Simulation summary

crystal	symmetry	system	functional	remark	volume [Å³ per atom]	experimental value
wurtzite GaP	-	-	PBE	-	20.9	GaP (F-43m): volume = 20.24 Å³/atom (diffraction)
GeSiO4	Cmmm	-	PBEsol	-	8.7	-
BaTaSbO6	F-43m	-	PBE	-	14.3	-
half-Heusler LuNiBi	-	-	MACE-MPA-0 (machine-learned potential)	-	21.9	-
rock-salt InAs	Fm-3m	-	LDA	-	22.2	InAs (F-43m): volume = 27.79 Å³/atom (diffraction)
Fe2CoPd	P4/mmm	-	r2SCAN	doubtful: it relaxed to a cell whose proportions differ from the given one's by over 8%	12.8	-
rock salt CdS	Fm-3m	rock-salt (B1) input geometry	LDA	-	19.2	CdS (F-43m): volume = 24.81 Å³/atom (diffraction)
HfZr2NbN4	Cmmm	(001) biaxial strain, ε = +0.75%	PET-OMAD-S (machine-learned potential)	-	11.5	-
rock salt ZrC	Fm-3m	-	PBEsol	-	12.7	volume = 12.98 Å³/atom (298 K, diffraction)
Ni3Al4	Cm	-	PBE	-	13.3	-
TaVS5	Pmm2	6 GPa	SevenNet-l3i5 (machine-learned potential)	doubtful	19.2	-
ScGe2SbS5	P3m1	-	rev-vdW-DF2	-	21.4	-